Task: estimate the DFT (PBEsol) result for a substitutional Sn impurity at the Sc site in B1 scandium(III) nitride (1 in 16).
Answer: lattice constant a 4.477 Å, average distance from the dopant site to its 6 nearest neighbors 2.240 Å and relative variation of the volume per atom 0.296 %

Task: estimate the DFT (PBEsol) result for the (001) surface plane of scheelite lanthanum orthoniobate (8.8 Å film).
Answer: valence band maximum below the vacuum level 6.70 eV

Q: What does HSEsol give for a 2D sheet of NiSnBr6 (R3, #146) (1 layer)?
A: The conduction band minimum below the vacuum level is 4.97 eV.

Q: What does PBE+D3(BJ) give for a substitutional Br impurity at the Te site in ordered WS1.5Te0.5 (Pmn21, #31) (1 in 4)?
A: The lattice constant a is 3.218 Å, the lattice parameter b is 5.540 Å, the unit cell dimension c is 12.69 Å, the average distance from the dopant site to its 3 nearest neighbors is 2.649 Å and the relative variation of the volume per atom is -1.370 %.

Task: estimate the r2SCAN+D3(BJ) result for a 2D sheet of ZrSSe (C2/m, #12) (2 layers).
Answer: direction-averaged hole mass m_h (harmonic mean) 0.237 m₀

Task: estimate the DFT (r2SCAN) result for the (001) surface plane of iron tetraboride (Pnnm, #58) (9.0 Å film) (remark: doubtful).
Answer: N(E) within ~0.2 eV of E_F 0.354 states/eV per atom

Q: What does DFT (PBE) give for a neutral In interstitial in delafossite copper indium oxide (R-3m, #166) (28-atom cell, from the pure elements) (remark: doubtful: it includes the strain energy of another functional's geometry)?
A: The formation energy is 2.66 eV.

Task: estimate the PBE+D3(BJ) result for Pt2SSe2Te (P3m1).
Answer: N(E) within ~0.4 eV of E_F 0.299 states/eV per atom

Q: What does PET-OMAD-S+D3(BJ) (machine-learned potential) give for ordered Cd0.6Hg0.2Zn0.2Te (Cm, #8)?
A: The bulk modulus is 47 GPa.

Task: estimate the optB88-vdW result for ordered NiGe0.5Si0.5 (Pmn21, #31).
Answer: formation enthalpy -0.32 eV per atom

Task: estimate the mBJ result for a neutral Zn-on-Al antisite in ZnGaAlO4 (Imma) (28-atom cell).
Answer: total spin magnetic moment of the cell 1 Bohr magnetons and maximum local spin moment 0.157 Bohr magnetons

Q: What does DFT (PBE) give for the (11-20) surface plane of hexagonal diamond elemental silicon (P63/mmc, #194) (7.6 Å film, hydrogen-capped)?
A: The conduction band minimum below the vacuum level is 3.24 eV.

Task: estimate the PET-OMat-S (machine-learned potential) result for neutral antisite Sc on the Ge sublattice in Sc2Ge2Te5 (P-3m1, #164) (36-atom cell, from the pure elements) (remark: doubtful: it includes the strain energy of another functional's geometry).
Answer: formation energy -2.19 eV

Task: estimate the DFT (PBE) result for the (110) surface of W2Mo5 (C2/m) (13.0 Å film).
Answer: mean NN distance 2.651 Å, distance between the top and bottom atomic planes of the slab 12.05 Å and shortest nearest-neighbor distance 2.548 Å

Task: estimate the RPBE result for ordered Sn0.5Si0.125Ge0.375O2 (Immm, #71).
Answer: computed band-gap energy 1.34 eV

Task: estimate the DFT (PBEsol) result for the (110) surface plane of ordered Sn0.5Si0.5O2 (I41/amd, #141) (7.0 Å film) (remark: doubtful: it includes the strain energy of another functional's geometry).
Answer: γ_surf 1.18 J m-2

Task: estimate the DFT (r2SCAN) result for a substitutional O impurity at the F site in InH2F (P4/mmm, #123) (1 in 8).
Answer: substitution energy 3.13 eV

Experiment gives bulk Sb2S3 (orthorhombic, Pnma) a band gap of 1.72 eV (298 K, direct).
Q: What does r2SCAN+D3(BJ) give for a 2D sheet of diantimony trisulfide (Pnma, #62) (2 layers)?
A: The computed band-gap energy is 1.43 eV.

Task: estimate the DFT (LDA) result for a substitutional Br impurity at the Se site (site 1 of 2) in ordered CdS0.2Se0.8 (Imm2, #44) (12.5% Br).
Answer: computed max. energy gap near E_F 0.453 eV and computed HOMO-LUMO gap 0.000 eV

Q: What does PBE+D3(BJ) give for the (11-20) surface plane of ordered AlP0.5Sb0.5 (P3m1, #156) (8.2 Å film)?
A: The conduction band minimum below the vacuum level is 3.84 eV.

Task: estimate the DFT (PBE) result for a neutral O vacancy in MgO (Pm-3n) (24-atom cell).
Answer: mean radial displacement of the defect's first coordination shell (positive outward) 0.015 Å and largest displacement magnitude among host-lattice atoms 0.053 Å

Q: What does DFT (LDA) give for a (111) film of Ni (about 14 Å thick, with Ru for the outermost Ni)?
A: The mean NN distance is 2.422 Å, the thickness d from the bottommost to the topmost atom is 12.12 Å and the distance from a substituted site to the nearest host atom in the film is 2.509 Å.

Q: What does PBE+D3(BJ) give for a neutral missing Mo atom in NbMoS4 (P-6m2, #187) (24-atom cell)?
A: The mean radial displacement of the defect's first coordination shell (positive outward) is 0.042 Å and the largest displacement magnitude among host-lattice atoms is 0.059 Å.

Task: estimate the DFT (PBE) result for ordered Al0.25In0.75 (I4/mmm, #139).
Answer: volume per atom 25.0 Å³ per atom

Q: What does DFT (PBEsol) give for a neutral H interstitial in Rh (Fm-3m) (27-atom cell, from the pure elements)?
A: The formation energy is 0.07 eV.

Task: estimate the DFT (PBEsol) result for substitutional Co in palladium (1 in 27) (remark: doubtful).
Answer: N(E) within ~0.4 eV of E_F 1.510 states/eV per atom, spin polarization around the Fermi energy -19.42 % and total spin magnetic moment of the cell 7.433 Bohr magnetons

Task: estimate the rSCAN result for the (11-20) surface of CuGaTe2 (R-3m) (6.0 Å film).
Answer: WF 4.87 eV

Task: estimate the DFT (PBE) result for LaYTa2O8 (P1, #1).
Answer: formation enthalpy -3.12 eV per atom

Task: estimate the DFT (PBEsol) result for Sc substituting for Nb in NbMoCo4 (F-43m) (1 in 4).
Answer: substitution energy -0.07 eV

Task: estimate the DFT (PBEsol) result for CoAg (R-3m, #166).
Answer: N(E) within ~0.2 eV of E_F 1.118 states/eV per atom, ⟨v_F⟩ 3.198 10⁵ m/s, spin polarization around the Fermi energy -74.48 % and maximum local spin moment 1.756 Bohr magnetons

Experimentally, the (110) surface of W (Im-3m) has a work function of 5.25 eV (bcc, (110) face, thermionic emission).
Q: What does rev-vdW-DF2 give for the (110) surface plane of wolfram (6.7 Å film)?
A: The WF is 5.08 eV.

Q: What does DFT (LDA) give for a 2D sheet of SbGaSe2Te (R3m, #160) (1 layer) (remark: doubtful)?
A: The valence band maximum below the vacuum level is 4.68 eV.